- L10 CoPt (P4/mmm): DFT (LDA) volume 13 Å³ per atom [experiment: volume 13.34 Å³/atom (diffraction)]